DFT results

Crystal	Symmetry	Case	Theory	Remark	Result	measured
sinoite (disilicon dinitride oxide)	-	-2% equibiaxial strain in (010)	PBEsol	-	average volume per atom 11.6 Å^3/atom	unstrained Si2N2O (Cmc21): volume 11.81 Å³/atom (diffraction)
CdI2-type magnesium diiodide	-	-	HSE06@PBE	-	theoretical bandgap 4.45 eV	-
PbHfO3	Pm-3m	on the lattice of PbTiO3	r2SCAN	-	electron band mass 0.26 m₀	-
TlSbPBr	R3m, no. 160	+1.6% equibiaxial strain in (0001)	revPBE	-	theoretical bandgap 0.00 eV	-
GeBi2Ga2Te7	P-3m1, no. 164	-	rVV10	-	average volume per atom 31.7 Å^3/atom	-
Al4PAsSb2	P3m1, no. 156	-	PBE	-	formation enthalpy -0.30 eV/atom	-
boron nitride (BN)	Fmm2, no. 42	-3% uniaxial strain parallel to [010]	r2SCAN+rVV10	-	frequency of the lowest Γ-point optical mode (negative values denote imaginary frequencies) 759.1 1/cm	-
Ta6TiSiC4	P-6m2, no. 187	-	MACE-MPA-0 (machine-learned potential)	without LO-TO splitting	highest Γ-point phonon frequency 591 1/cm	-
zirconium titanate (ZrTiO4)	P21, no. 4	-	PBEsol	doubtful: it includes the strain energy of another functional's geometry	formation enthalpy -3.29 eV/atom	ZrTiO4 (Pbcn): formation enthalpy -2024.1 kJ/mol (298 K)
Rh2CdSn	Fm-3m	at 7.5 GPa	PBEsol	-	a-axis length 6.284 Å; density 11.70 g/cm3; average distance from each atom to its closest neighbor 2.721 Å; shortest Rh–neighbor distance in the first coordination shell 2.721 Å; longest Rh–neighbour distance in the first coordination sphere 2.721 Å; volumetric strain -3.738 %	-
sodium hexafluoronickelate(III) (Na3NiF6)	P21/c, no. 14	-	r2SCAN	-	net magnetization 0.30 μB/atom	-
La2ScInO6	Fm-3m, no. 225	-	r2SCAN	-	density 6.440 g/cm3; average distance from each atom to its closest neighbor 2.202 Å; a-axis length 8.195 Å; average of the 6 shortest interatomic distances from the In site 2.076 Å	-
Zn2SSe	Cm, no. 8	-	LDA	doubtful: it includes the strain energy of another functional's geometry	formation enthalpy -0.76 eV/atom	-
InGa2P3	P3m1, no. 156	+1% equibiaxial strain in (0001)	PBEsol	-	ε_zz (z normal to the (0001) plane) -0.498 %	-
IrZn	P63/mmc, no. 194	-	PET-OMat-S (machine-learned potential)	-	average volume per atom 17.6 Å^3/atom	-
Ba8NBi4F	C2/m	+0.5% uniaxial strain along [001]	AM05	-	theoretical E_g (direct) 0.743 eV	-